DFT results

Sc4Au6LiCu (space group I4mm) by DFT-r2SCAN => volume 17.8 Å³/atom
orthorhombic ordered Mg0.5Zn0.5SnO3 (space group No. 44) by MS1 => volume 17.0 Å³/atom
kesterite Cu2CdGeSe4 (space group I-4) by B1WC => volume 22.6 Å³/atom
HgTe (space group F-43m) by r2SCAN+D3(BJ)+SOC => volume 34.5 Å³/atom; vs lab value: volume = 33.70 Å³/atom (diffraction)